Calculated properties

Task: estimate the PBEsol+D3(BJ) result for montroydite (HgO) (Pnma) (+2% biaxial strain in the (001) plane) (remark: doubtful: it relaxed to a cell whose proportions differ from the given one's by over 8%).
Answer: volume 14.5 Å3/atom
When unstrained HgO (Pnma) is measured, the volume is 16.07 Å³/atom (diffraction).